* BiRuNaSbO₆ (R3), biaxial ε_∥ = -1.2%, (0001) plane: CHGNet 0.3.0 (machine-learned potential) average volume per atom 13.6 Å^3/atom
* WCo₂Ge₂ (I4/mmm): HSE06 hybrid DFT C33 348.2 GPa, C44 43.31 GPa, Poisson's ratio (Hill) 0.370
* YTaN2 (P3m1), P3m1 order with 25% unlike pairs: SCAN+rVV10 mean density of states in a window of roughly ±0.4 eV centred on E_F 0.239 states/eV per atom
* CdPbZr₄C₂ (P6̄m2): PET-MAD-S 1.6 (machine-learned potential) (remark: without LO-TO splitting) maximum zone-center phonon frequency (no LO-TO splitting) 526 cm^-1
* Si₂H₂Cl₄ (P2₁/c), P = 4 GPa: rVV10 softest optical mode frequency at q = 0 (negative if unstable) 56.53 cm^-1
* B₅H₉ (pentaborane) (I4mm): MN15-L strong optical absorption onset E_onset at 10 μm⁻¹ 6.714 eV, optical reflectance for 589 nm light 6.950 %, real refractive index (589 nm) 1.716, optical constant k at λ = 589 nm 0.000, real refractive index (193 nm) 2.270, optical constant k at λ = 193 nm 0.005
* TiOF₂ (titanium oxyfluoride) (P4/mmm): DFT (PBEsol) average volume per atom 14.0 Å^3/atom
* RbYbSe2 (P63/mmc): HSE06 hybrid DFT average volume per atom 29.6 Å^3/atom
* Ni₄Co (Immm): vdW-DF2 average volume per atom 11.7 Å^3/atom
* LiNbO3-type magnesium titanate (R3c), biaxial ε_∥ = +2%, (0001) plane: r2SCAN meta-GGA reciprocal of the direction-averaged inverse hole effective mass 2.314 m_e, strain energy 9.716 meV per atom, average in-plane stress (σ_xx + σ_yy)/2 (tensile > 0) 7.460 GPa
* AlCuAu₂Te₄ (P1): MS-B86bl mean density of states in a window of roughly ±0.4 eV centred on E_F 0.512 states/eV per atom
* AsTe₂ (C2/m): r2SCAN meta-GGA formation energy from the elements 0.06 eV per atom
* La3Al15Zr5O37 (Cc): DFT (PBEsol) (remark: doubtful: the cell isn't fully relaxed) bulk modulus B 132 GPa
* Sn4STe3 (R3m): r2SCAN meta-GGA average volume per atom 32.0 Å^3/atom
* LiTaO3 (Pnma), at 6 GPa: DFT (PBEsol) average volume per atom 9.0 Å^3/atom; vs measured: LiTaO3 (R3c) at ambient pressure: volume 10.56 Å³/atom (diffraction)
* Mg₆S₂SeTe₃ (P3m1): GW (G0W0 from HSE06) calculated band gap 3.29 eV
* ScYTe₄ (C2/m): DFT-LDA (remark: doubtful: it includes the strain energy of another functional's geometry) energy difference ΔE with respect to the C2/c ordered configuration -14.07 meV per atom
* Ge₂SbTe₂Se (Pm): rVV10 average volume per atom 30.1 Å^3/atom
* Cs2AuH5 (I4mm): MS2 electron effective mass m* 0.82 m_e
* Zn₂Cd₃MgS₆ (Cm): r2SCAN meta-GGA average volume per atom 22.9 Å^3/atom
* Mn₃CrMo₄ (P4/mmm), biaxial ε_∥ = +2%, (001) plane: MACE-MPA-0 (machine-learned potential) strain energy 10.67 meV per atom, average in-plane stress (σ_xx + σ_yy)/2 (tensile > 0) 6.178 GPa
* C₁₀H₁₀FeN₄O₁₀ (P1̄), P = 3 GPa: r2SCAN meta-GGA magnetization M 0.11 μB/atom
* Cu3Au-type Pt₃Ti: DFT-LDA average volume per atom 14.6 Å^3/atom; vs measured: volume 14.80 Å³/atom (diffraction)
* Al₂Mg₃O₆ (R3m): r2SCAN meta-GGA calculated band gap 4.47 eV
* Au₂MgSiS₂Se₂ (C2): r2SCAN meta-GGA softest optical mode frequency at q = 0 (negative if unstable) 40.25 cm^-1
* TaNi₂LaO₆ (R3): HSE06 hybrid DFT bulk modulus B 144 GPa
* TiSiO₄ (titanium orthosilicate) (Cmmm): rigid-ion Morse (force field) bulk modulus B 268 GPa
* LaPd2Al2 (P4/nmm), +0.5% biaxial strain in the (001) plane: DFT (PBEsol) cell parameter a 4.410 Å, c-axis lattice parameter 9.915 Å, density 6.986 g/cm^3, mean NN distance 2.661 Å, shortest bond length from Al to its first coordination sphere 2.479 Å, maximum first-shell Al–neighbour separation r_max 2.543 Å; vs measured: unstrained LaPd2Al2 (tetragonal CaBe2Ge2 type, P4/nmm): a = 4.439, c = 9.915 Å (powder X-ray diffraction)
* Zn₂Hg₂CdS₅ (R3m): MACE-MPA-0+D3(BJ) (machine-learned potential) C44 13.82 GPa, Poisson's ratio (Hill) 0.374, aggregate compressional wave velocity V_P 3.849 km s⁻¹, v_t (polycrystal) 1.729 km s⁻¹, Debye temperature from elastic wave velocities 203.7 K
* BiSn₃Ni₄ (Cm): SevenNet-0 (machine-learned potential) softest optical mode frequency at q = 0 (negative if unstable) 65.59 cm^-1
* Fe₂YGe₂ (I4/mmm), biaxial ε_∥ = +0.75%, (001) plane: DFT (PBEsol) calculated band gap 0.00 eV; vs measured: unstrained Fe2YGe2 (I4/mmm): band gap 0 eV (a metal, no gap)
* Rh3Pt4 (Immm): r2SCAN meta-GGA maximum first-shell Rh–neighbour separation r_max 2.797 Å